Computed values

trigonal Ga1 In1 N2 (P3m1, No. 156) | LDA (remark: without LO-TO splitting) | highest Γ-point phonon frequency 662 1/cm
Ba2ZrTiO6 (Pmm2), -1% biaxial strain in the (001) plane | GGA-PBE | average electron effective mass 0.70 m₀
CdZnS2 (P3m1), -0.5% biaxial strain in the (0001) plane | GGA-PBEsol | lowest optical-branch frequency at the BZ center (negative for an imaginary mode) 35.56 1/cm
trigonal Al1 As2 Ga2 P1 (P3m1, No. 156) | r2SCAN+D3(BJ)-ATM | mean atomic volume 21.7 Å³ per atom
anhydrous magnesium chloride, nanosheet | LDA | average in-plane Young's modulus Y2D 39.25 N/m
tetragonal Hf1 O8 Zr3 (P-4m2, No. 115), strained +2.25% in shear between [001] and [110] | PBE0@PBE | computed direct band gap 6.899 eV
GaAlP2 (Cm) | GGA-PBE | mean atomic volume 20.9 Å³ per atom
Pb2SSe (R-3m) | GGA-PBEsol | length of lattice vector a 4.246 Å | lattice parameter c 20.79 Å | mass density 8.063 g/cc | mean nearest-neighbour distance 2.983 Å | minimum distance from S to its nearest neighbors 2.963 Å | longest S–X distance (X = first-shell neighbor) 2.963 Å
orthorhombic Fe1 Mn1 Na1 O4 (Imma, No. 74), uniaxial strain ε = +0.75% along [001] | GGA-PBE | length of lattice vector a 5.922 Å | unit-cell edge length b 6.090 Å | lattice parameter c 8.845 Å | mass density 4.119 g/cc | mean nearest-neighbour distance 1.978 Å | minimum distance from Na to its nearest neighbors 2.153 Å
TaSbO5 (Cmmm), at 5 GPa | GGA-PBE | longest Ta–X distance (X = first-shell neighbor) 1.920 Å | relative volume variation -3.966 %
tetragonal In2 P1 Sb1 (P-4m2, No. 115) | SevenNet-l3i5 (machine-learned potential) | elastic tensor component C44 24.11 GPa | Poisson's ratio νH in the Hill approximation 0.302 | empirical Vickers hardness estimate 3.056 GPa | longitudinal wave velocity of the polycrystalline aggregate 3.754 km s⁻¹ | polycrystalline transverse sound velocity 2.000 km s⁻¹ | Debye temperature from elastic constants 210.9 K
tetragonal Al1 La2 O6 Ru1 (I4/m, No. 87), uniaxial strain ε = +2.4% along [001] | r²SCAN (remark: doubtful: the cells may be in different spin or electronic states, so their differences needn't come from the stated change) | computed band gap Eg 0.00 eV
trigonal B4 Mo1 W1 (P-3m1, No. 164), P-3m1 atomic arrangement with 0% mixed pairs | GGA-PBEsol | electronic DOS in a window of about ±0.4 eV centered on the Fermi energy 0.285 states/eV per atom | E − E(P-3m1 order, 14% unlike pairs) 1.908 meV/atom
8H-zinc(II) sulfide | GGA-PBEsol | static k value 8.9; vs experimental value: ZnS (F-43m): static permittivity 8.9 (300 K, oscillator fit to infrared reflectivity)
tetragonal Ge1 O4 Ti1 (P-42_1m, No. 113) | LDA (remark: doubtful: it includes the strain energy of another functional's geometry) | heat of formation -2.65 eV/atom
rocksalt lutetium monosulfide | GGA-PBE | mean atomic volume 19.4 Å³ per atom; vs experimental value: volume 19.12 Å³/atom (diffraction)
S2 Sb2 Sn1 Te2, nanosheet, strained +4% along both in-plane axes | HSE06@PBE | computed direct band gap 0.664 eV
rhombohedral indium gallium zinc oxide (R3m, No. 160), uniaxial strain ε = -3.6% along [0001] | BLYP | direction-averaged hole mass mh (harmonic mean) 1.964 m₀ | E_strained − E_unstrained 8.016 meV/atom | σ_uniaxial (tensile > 0) -5.497 GPa
tetragonal Ge3 Ir1 La1 (I4mm, No. 107), P = 6 GPa | GGA-PBE | lowest optical-branch frequency at the BZ center (negative for an imaginary mode) 95.38 1/cm
TaMoS2Te2 (P-6m2), +1.6% uniaxial strain along [0001], other dimensions held | LDA | computed band gap Eg 0.00 eV
rhombohedral Al1 Ga1 O3 (R3m, No. 160), (11-20) in-plane biaxial strain of -0.8% | TASK | computed direct band gap 4.745 eV; vs experimental value: Al1 Ga1 O3 (alloy, R-3c): band gap 6.45 eV (film, XPS energy-loss onset)
Ni3AuSi6 (R-3m) | GGA-PBE | length of lattice vector a 3.775 Å | lattice parameter c 34.00 Å; vs experimental value: a = 3.769, c = 33.87 Å (single crystal, single-crystal X-ray diffraction)
In2TeS (P4/mbm) | GGA-PBEsol | E − E(Fmmm ordering) -20.64 meV/atom
ZnGeO2 (P4/nmm) | HSEsol | computed direct band gap 2.946 eV
orthorhombic As1 Nb1 P1 Ta1 (Pmm2, No. 25), uniaxial strain ε = -0.8% along [010] | GGA-PBEsol | length of lattice vector a 3.364 Å | unit-cell edge length b 3.369 Å | lattice parameter c 11.49 Å | mass density 9.687 g/cc | mean nearest-neighbour distance 2.539 Å | minimum distance from P to its nearest neighbors 2.513 Å
trigonal As3 Ga2 In1 (P3m1, No. 156) | LDA | heat of formation -0.26 eV/atom
rhombohedral Co1 Cu1 (R-3m, No. 166) | GGA-PBE | magnetic moment 0.78 μB/atom
diarsenic trioxide, nanosheet | HSE06@PBE | E_vac − E_CBM 1.46 eV
S3 Se4 Sn4 Te1, nanosheet, with the lattice vectors of Zr4Se4TeS3 | GGA-PBE | computed direct band gap 0.658 eV
orthorhombic BST 50/50 (Amm2, No. 38), uniaxial strain ε = -0.75% along [001] | GGA-PBE | average electron effective mass 0.63 m₀
Ga3ScO6 (R-3) | GGA-PBE (remark: doubtful: it includes the strain energy of another functional's geometry) | heat of formation -2.20 eV/atom
CuNi2I6, sheet | PBE+rVV10L | WF 5.42 eV